Calculated properties

Calculations on GaCu2BTe4 (I-4) with r2SCAN+rVV10 yield a volumetric mass density of 6.18 g cm⁻³, an energy above the convex hull of competing phases of 87 meV/atom and an E_coh of 3.52 eV atom⁻¹.

Calculations on Al2InYO6 (Pmc21) with r2SCAN yield a bulk modulus of 215 GPa.

Calculations on Tl2ThTe3 (C2/m) with r2SCAN yield a bulk modulus of 27 GPa.

With r2SCAN+rVV10, we obtain for ordered Hg0.5Cd0.5S (I-42d) a bulk modulus of 62 GPa.

With HSE06, we obtain for TiSi4O10 (I-4) a computed min. direct gap of 6.40 eV, a volumetric mass density of 2.08 g cm⁻³ and an energy above the convex hull of competing phases of 18 meV/atom.

With r2SCAN, we obtain for Mg3Ga12As14 (P3m1) a ΔHf of -0.47 eV atom⁻¹.

With r2SCAN, we obtain for TaGa4Zn8Sb3N16 (P1) a V/N of 12.4 Å³/atom.

With r2SCAN, we obtain for Ti5Cu2O11 (P-1) a ΔHf of -2.79 eV atom⁻¹.

With r2SCAN, we obtain for Re2VC2 (P63/mmc) a bulk modulus of 367 GPa.

Calculations on NiCo4Te4 (P-1) with r2SCAN yield a largest local moment of 1.90 Bohr magnetons, a magnetic polarization J of 0.07 T, an abs(P(EF)) of 0.00 % and an E(lowest non-FM order) − E(FM) of -22 meV per magnetic atom.

Calculations on Zr2N(301) surface (P42/mnm) with r2SCAN yield a specific surface energy of 2.21 J m-2.

With RPBE, we obtain for the (100) surface of Hf4C3N (Pm-3m) an energy of nitrogen adsorption with the revised Perdew–Burke–Ernzerhof (RPBE) functional of 0.21 eV.

Calculations on La4Nd2O9 (P-3m1) with G0W0 from r2SCAN (remark: 4f levels left out) yield a bandgap calculated with G0W0 of 5.91 eV.

Calculations on CaPoO3 (Pna21) with r2SCAN yield a G of 35 GPa and a Young's modulus E of 89 GPa.

Calculations on In7GdTeSe19 (P1) with r2SCAN+rVV10 yield a bulk modulus of 17 GPa.

Calculations on La2BN3 (Cmcm) with r2SCAN yield a bulk modulus of 131 GPa.

Experiment gives Cd3ZnO4 (alloy, Fm-3m) an optical gap of 2.8 eV. Calculations on Cd3ZnO4 (Pmn21) with r2SCAN yield a computed electronic band gap of 0.27 eV.

With r2SCAN+rVV10, we obtain for Ga12La5Ba3 (R-3m) a V/N of 28.3 Å³/atom.

With r2SCAN, we obtain for Sn3Ba2O8 (C2/m) a V/N of 16.2 Å³/atom.

With r2SCAN, we obtain for α′-V2NaO5 a G of 39 GPa and a Young's modulus E of 96 GPa.

Calculations on a neutral O vacancy in Ta2Te2O11 (C2/c) (O-rich) with HSE06 yield a formation energy E_f of 2.27 eV.

Calculations on Ni2Ge (P-62m) with r2SCAN yield a bulk modulus of 184 GPa.

With r2SCAN+rVV10, we obtain for the (110) surface of CdAl2SiSb4 (I-42m) a specific surface energy of 0.70 J m-2.

Calculations on In6S7 (P21/m) with r2SCAN yield a volumetric mass density of 4.98 g cm⁻³, an energy above the convex hull of competing phases of 23 meV/atom and an E_coh of 3.40 eV atom⁻¹.

Calculations on Zr4Sc9RbO2 (P-6m2) with a learned potential, on slabs that it relaxed and DFT didn't yield a surface area share of the dominant form in the equilibrium morphology (slabs relaxed by ML potential, not DFT) of 84 %, an elongation of the Wulff construction from slabs optimized with a machine learning interatomic potential but not with DFT of 1 and a sphericity of the equilibrium crystal shape from slabs relaxed with a machine-learning potential rather than DFT of 0.46.

With r2SCAN, we obtain for Nb5Si3(111) surface (I4/mcm) a work function φ of 4.10 eV.

Calculations on Sc4Zr9S24 (C2/m) with r2SCAN+rVV10 yield a Debye velocity vD of 2.75 km/s, a maximum speed of sound in any direction of 6.28 km/s, a minimum sound velocity over all directions of 1.73 km/s, a characteristic acoustic impedance of the polycrystalline material of 16.1 MRayl and a minimum lattice thermal conductivity at 300 K (Cahill model) of 0.65 W/m-K.

Calculations on Li2MgAl10O16F2 (P-3m1) with a learned potential, on a structure that the potential relaxed and DFT didn't yield a V_MLIP (MLIP-relaxed geometry, not DFT-relaxed) of 10.54 Å³/atom, a MLIP formation energy (MLIP-relaxed structure, no DFT relaxation) of -3.404 eV atom⁻¹ and a machine-learned force field energy above the hull of competing phases (MLFF-optimised geometry, not optimised by DFT) of 52 meV/atom.

Calculations on In7Cl9 (Pa-3) with r2SCAN+rVV10 yield a volumetric mass density of 4.26 g cm⁻³, an energy above the convex hull of competing phases of -13 meV/atom and an E_coh of 3.03 eV atom⁻¹.

With the study of a defect in DD-RSH-CAM (with r2SCAN+rVV10's lattice and size correction), we obtain for the point defect H_i in SbO5P (C2/c) a formation energy of interstitial H⁺ with the Fermi level at the valence band maximum (DD-RSH-CAM, H2 gas reference) of -4.50 eV.

With r2SCAN, we obtain for Au11PdZr33C30 (P3) an energy above the convex hull of competing phases of 45 meV/atom and a total density of states (TDOS) at EF of 0.38 per eV per atom.

Calculations on the (100) surface of cubic BaSnO3 (Pm-3m) with r2SCAN yield a specific surface energy of 1.21 J m-2.